trigonal GaAl2P3 in P3m1 / PBEsol / cell volume per atom 20.3 A^3/atom
FeZrN2Cl in F222 / PBEsol / cell volume per atom 14.7 A^3/atom
monoclinic Al2TaNbO8 in Cm / r2SCAN+D3(BJ)-ATM / cell volume per atom 11.7 A^3/atom
cubic Zr3Ag in Pm-3m / PET-OMat-S (machine-learned potential) / cell volume per atom 21.5 A^3/atom; vs observed: Zr3Ag (P4/mmm): volume 20.78 Å³/atom (diffraction)
orthorhombic InScN2 in Pna21, -2.4% strain applied along the [100] axis / PBEsol / cell volume per atom 14.7 A^3/atom
B20 manganese silicide / MACE-MPA-0 (machine-learned potential) / cell volume per atom 11.8 A^3/atom; vs observed: volume 11.84 Å³/atom (diffraction)
Cd2SeTe in R3m / Stillinger-Weber (force field) / cell volume per atom 30.7 A^3/atom
tetragonal barium indium niobate in P4/mmm / PET-OMat-S (machine-learned potential) / cell volume per atom 15.0 A^3/atom
cubic Sr2ZnMoO6, -1% strain applied along the [001] axis / PBE / cell volume per atom 12.8 A^3/atom; vs observed: unstrained Sr2ZnMoO6 (I4/m): volume 12.46 Å³/atom (diffraction)
cubic red copper oxide in Pn-3m / MS2 / cell volume per atom 12.8 A^3/atom; vs observed: volume 12.96 Å³/atom (diffraction)
CuAu-ordered GaAlN2 / LDA / cell volume per atom 10.7 A^3/atom
tetragonal LaAgTa2O7 in I-4m2, -2% strain applied along the [110] axis / PET-OMat-S (machine-learned potential) / cell volume per atom 15.0 A^3/atom